Computed values

Ruddlesden-Popper Sr₃Hf₂O₇ in Cmc2₁ | DFT (r2SCAN) | atomic volume: 14.6 Å3/atom
Ta₂VRe₂ in I4/mmm | DFT (r2SCAN) | atomic volume: 15.6 Å3/atom
YTcRu in Ima2 | DFT (r2SCAN) | atomic volume: 18.1 Å3/atom
HgI₂ in Cmce | HSE06+D3 | atomic volume: 38.6 Å3/atom [expt.: HgI2 (P42/nmc): volume 39.67 Å³/atom (200 K, diffraction)]
In2HfO5 in Pnma | hybrid DFT (HSE06) | atomic volume: 12.8 Å3/atom
CaCrTi(PO₄)₃ in R3c | r2SCAN+U | atomic volume: 12.7 Å3/atom
SrN₄ in I4/mmm | DFT (r2SCAN) | atomic volume: 15.6 Å3/atom
MgGe₃Se₄ in R3 | B3LYP | atomic volume: 27.4 Å3/atom